First-principles data

B2 N1 P1 (Cmm2) by GW (G₀W₀@PBE) -> calculated smallest direct gap 2.013 eV
Ag1 Ge1 Li1 S3 (P2₁) by HSE06@PBE -> calculated smallest direct gap 2.892 eV
WS2, sheet, -1% biaxial strain in its plane by HSE -> calculated smallest direct gap 2.462 eV
As2 S1 Te2 (R3m) by PBE+D3(BJ) -> calculated smallest direct gap 0.274 eV
Al4 P3 Sb1 (Cm), strained +1.2% in shear between [010] and [001] by HSE06@PBE -> calculated smallest direct gap 1.385 eV
Ba1 Hf2 O6 Sr1 (P4/mmm), +1.5% equibiaxial strain in (001) by HSE06@PBE -> calculated smallest direct gap 5.596 eV
cubic cadmium(II) fluoride, in the CaF₂ lattice by r²SCAN -> calculated smallest direct gap 4.181 eV; vs measured: unstrained CdF2 (Fm-3m): smallest direct gap 8.4 eV
lithium iodide (Fm3̄m), external pressure of 2 GPa by GGA-PBE -> calculated smallest direct gap 4.597 eV; vs measured: LiI (NaCl structure, Fm-3m) at ambient pressure: band gap 6.1 eV